Within DFT-r2SCAN, NbAl2 [Cmmm] is found to have a density of states within about 0.2 eV of the Fermi energy of 0.396 states/eV per atom. ScZrN [P-6m2] (under biaxial strain of +0.75% in the (11-20) plane) was studied in HSEsol, where its density of states within about 0.2 eV of the Fermi energy equals 0.219 states/eV per atom, its elastic strain energy equals 1.537 meV per atom and its half-trace of the in-plane stress tensor (compression negative) equals 2.151 GPa. Within SCAN, CdLa3O [Pm-3m] (remark: doubtful) is found to have a density of states within about 0.2 eV of the Fermi energy of 0.592 states/eV per atom. ZrNbWPd [Immm] (-1% strain applied along the [010] axis) was studied in optB88-vdW, where its density of states within about 0.2 eV of the Fermi energy equals 0.756 states/eV per atom. Within DFT-HSE06, AgZnBi [C2/m] is found to have a density of states within about 0.2 eV of the Fermi energy of 0.206 states/eV per atom. Within DFT-r2SCAN, ZrV3N4 [I4/mmm] is found to have a density of states within about 0.2 eV of the Fermi energy of 0.838 states/eV per atom. ScVN2 [R-3m] (on the lattice of ScTiN2) was studied in DFT (LDA), where its density of states within about 0.2 eV of the Fermi energy equals 0.509 states/eV per atom and its ⟨vF⟩ equals 3.165 10⁵ m/s. LaNiCuGa [R3m] (-3% strain applied along the [1-100] axis) was studied in rev-vdW-DF2, where its density of states within about 0.2 eV of the Fermi energy equals 0.734 states/eV per atom and its ⟨vF⟩ equals 3.872 10⁵ m/s. BaAl2Cd2 [I4/mmm] was studied in DFT (LDA), where its density of states within about 0.2 eV of the Fermi energy equals 0.405 states/eV per atom. Within optB86b-vdW, InSn [P63/mmc] is found to have a density of states within about 0.2 eV of the Fermi energy of 0.532 states/eV per atom. Within HISS, Ga3SbNAs3 [Pmm2] (in the Ga3AlNAs3 lattice) is found to have a density of states within about 0.2 eV of the Fermi energy of 0.308 states/eV per atom. Within optPBE-vdW, CaAgIn5 [P4/mmm] is found to have a density of states within about 0.2 eV of the Fermi energy of 0.448 states/eV per atom. δ-AuSn [P63/mmc] (+0.5% uniaxial strain along [11-20]) was studied in LAK, where its density of states within about 0.2 eV of the Fermi energy equals 0.307 states/eV per atom and its ⟨vF⟩ equals 11.80 10⁵ m/s. AgSn2 [C2/m] was studied in DFT-r2SCAN, where its density of states within about 0.2 eV of the Fermi energy equals 0.388 states/eV per atom. Within DFT-PBEsol, GePb3 [I-42d] is found to have a density of states within about 0.2 eV of the Fermi energy of 0.231 states/eV per atom. Within MS0, Ti6As [P-31m] is found to have a density of states within about 0.2 eV of the Fermi energy of 0.601 states/eV per atom. Within rVV10, VSn2Se4Te2 [C2/m] (remark: not the ground state) is found to have a density of states within about 0.2 eV of the Fermi energy of 0.790 states/eV per atom, a spin polarization near EF of 11.74 %, an arithmetic mean of the Voigt and Reuss shear moduli of 11.72 GPa, a VRH Young's modulus of 31.93 GPa, a maximum spin magnetic moment on a single atom of 1.159 μB and a Poisson's ratio νH in the Hill approximation of 0.362. When unstrained MnAlGe (P4/nmm) is measured, the ordered moment is 1.4 μB (powder, for Mn, neutron diffraction). Cu2Sb-type MnAlGe [P4/nmm] (-2% uniaxial strain along [001]) was studied in r2SCAN+rVV10, where its density of states within about 0.2 eV of the Fermi energy equals 0.322 states/eV per atom, its spin polarization near EF equals 43.65 %, its maximum spin magnetic moment on a single atom equals 2.535 μB, its elastic strain energy equals 4.574 meV per atom and its tension-positive uniaxial stress equals -5.095 GPa. Within DFT-HSE06, BaPtSb2 [P2/m] (in the BaPtAs2 lattice) is found to have a density of states within about 0.2 eV of the Fermi energy of 0.120 states/eV per atom. Within r2SCAN+rVV10, MoRu4Co [R3] (under biaxial strain of +1.6% in the (0001) plane) is found to have a density of states within about 0.2 eV of the Fermi energy of 1.147 states/eV per atom, an elastic strain energy of 12.02 meV per atom and a half-trace of the in-plane stress tensor (compression negative) of 8.867 GPa. YZn2Ge [P4/mmm] (under biaxial strain of +1.6% in the (001) plane) was studied in DFT-PBEsol, where its density of states within about 0.2 eV of the Fermi energy equals 0.294 states/eV per atom, its ⟨vF⟩ equals 8.844 10⁵ m/s, its elastic strain energy equals 5.419 meV per atom and its half-trace of the in-plane stress tensor (compression negative) equals 2.943 GPa. Within r2SCAN+SOC, rock-salt HfC [Fm-3m] is found to have a density of states within about 0.2 eV of the Fermi energy of 0.124 states/eV per atom, an unscreened plasma energy averaged over polarisation directions of 3.396 eV and an orientationally averaged ρλ figure of merit of 29.76 10⁻¹⁶ Ω m². Within DFT (LDA), La2Ni3Ge [P-6m2] (under biaxial strain of +1% in the (0001) plane) is found to have a density of states within about 0.2 eV of the Fermi energy of 0.647 states/eV per atom, an elastic strain energy of 2.105 meV per atom and a half-trace of the in-plane stress tensor (compression negative) of 1.812 GPa. Within LDA+SOC, Ir3Ru [Pm-3m] is found to have a density of states within about 0.2 eV of the Fermi energy of 0.952 states/eV per atom.